| Formula | Space group | Case | Functional | Remark | Result | observed |
|---|---|---|---|---|---|---|
| MoTe₂ | - | ultrathin sheet, bilayer, one layer rotated by 180°, Te directly above Mo | DFT (LDA) | - | electron affinity 4.10 eV | - |
| NbW2 | Fmmm | - | DFT (PBEsol) | - | crystal density 15.75 g/cm^3; mean nearest-neighbour distance 2.725 Å; unit cell dimension a 3.178 Å; lattice parameter b 4.507 Å; c-axis length 13.56 Å; mean bond length at the Nb site for 8-fold coordination 2.774 Å | - |
| CdZnSeS | Pmm2 | 3/3 superlattice | DFT (r2SCAN) | - | calculated bandgap energy 1.38 eV | Cd0.5Zn0.5S0.5Se0.5 (wurtzite, P63mc): band gap = 2.45 eV (film, 300 K, optical transmission) |
| H₂Cd₂O₂BrCl | P3m1 | 3/3 superlattice | DFT (LDA) | - | harmonic mean of the directional hole effective masses 0.852 m_0 | - |
| Fe2CoPt3Ni2 | Pmm2 | - | rSCAN | - | magnetic moment per atom 1.40 μB per atom | - |
| rock-salt CsBr | Fm-3m | - | DFT (PBEsol) | - | E_form -1.90 eV/atom | CsBr (Pm-3m): formation enthalpy = -405.8 kJ/mol (298.15 K, evaluated thermochemical data) |
| alpha-Ti | P6₃/mmc | - | PET-MAD-S 1.6 (machine-learned potential) | - | average volume per atom 17.4 A^3/atom | volume = 17.66 Å³/atom (diffraction) |
| InScGaAlO₆ | R3 | 2/2 superlattice | DFT (PBEsol) | - | average volume per atom 10.7 A^3/atom | - |
| In₂O₃ | P-3m1 | - | MACE-MPA-0 (machine-learned potential) | - | average volume per atom 13.0 A^3/atom | In2O3 (R-3c): volume = 12.61 Å³/atom (diffraction) |
| Cs2Cd2Br3Cl3 | R-3m | 1 + 1 superlattice | PBEsol+D3(BJ) | - | conduction-band effective mass 0.18 m_0 | - |
| γ-TiAl | P4/mmm | 1/1 superlattice | EAM (force field) | - | average volume per atom 16.7 A^3/atom | - |
| WGeSi | Cmmm | - | DFT (r2SCAN) | - | average volume per atom 14.2 A^3/atom | - |
| IrPd | Pmmn | 2/2 superlattice | DFT (PBEsol) | - | DOS within ~0.4 eV of EF 1.140 states/eV per atom; isotropically averaged Drude plasma energy 6.012 eV; orientation-averaged ρλ product 6.232 10⁻¹⁶ Ω m² | - |
| Sr2TiRuO6 | P4/mmm | - | DFT (PBEsol) | - | calculated bandgap energy 0.00 eV | - |
| InGaS2 | - | sheet, two layers, turned 180°, S over In | PBEsol+D3(BJ) | doubtful | VBM depth below vacuum 6.27 eV | - |
| SnMoNi₆ | P2₁/m | 2/2 superlattice | DFT (PBEsol) | - | calculated bandgap energy 0.00 eV | - |
| ordered In₀.₅Al₀.₅P | Pmc2₁ | - | DFT (LDA) | - | crystal density 3.791 g/cm^3; mean nearest-neighbour distance 2.394 Å; unit cell dimension a 3.970 Å; lattice parameter b 6.878 Å; c-axis length 6.537 Å; mean bond length at the In site for 4-fold coordination 2.517 Å | - |
| InGaSSe | - | ultrathin sheet, bilayer, one layer rotated by 180°, Se directly above Ga | r²SCAN+D3(BJ) | doubtful | VBM depth below vacuum 5.96 eV | - |
| TaVNbCN₂ | Amm2 | 1/1 superlattice | PET-MAD-S 1.6 (machine-learned potential) | - | Voigt–Reuss–Hill shear modulus 148.1 GPa; Young's modulus (Voigt–Reuss–Hill average) 373.2 GPa; Hill-averaged Poisson ratio 0.260; longitudinal acoustic velocity (polycrystalline average) 7.016 km/s; isotropic aggregate VS 3.997 km/s; Debye temperature from elastic constants 596.7 K | - |
| Cd₃ZnTeSSe₂ | Pm | 2/2 superlattice | HSE06@PBE | doubtful: the cells may differ in a second way, such as a distortion that only some of them made, so their differences needn't come from the stated change | calculated bandgap energy 1.27 eV | - |
| Bi₂S₃ | - | ultrathin sheet, parallel-stacked bilayer, S on top of S | rev-vdW-DF2 | - | electron affinity 5.51 eV | - |
| MnFe₃Ni₃Co | Pmm2 | 2/2 superlattice | DFT (PBEsol) | - | crystal density 8.667 g/cm^3; mean nearest-neighbour distance 2.395 Å; unit cell dimension a 4.013 Å; lattice parameter b 8.038 Å; c-axis length 5.434 Å; mean bond length at the Fe site for 8-fold coordination 2.424 Å | - |
| PtAu | P4/nmm | 2 + 2 superlattice | DFT (PBE) | doubtful | DOS within ~0.4 eV of EF 0.823 states/eV per atom | - |
| BSb | - | ultrathin sheet | DFT (LDA) | - | electron affinity 4.34 eV | - |